{"compound": "γ′-trinickel aluminide", "space_group": "Pm-3m", "measured": "ordered moment 0.075 μB (cubic Cu3Au type (L1_2), for Ni, magnetisation)", "method": "RPBE", "N(E) within ~0.2 eV of EF [states/eV per atom]": 0.885, "mean carrier speed at the Fermi energy [10⁵ m/s]": 2.369, "near-EF spin polarization [%]": -50.40, "largest on-site spin moment [μ_B]": 0.289}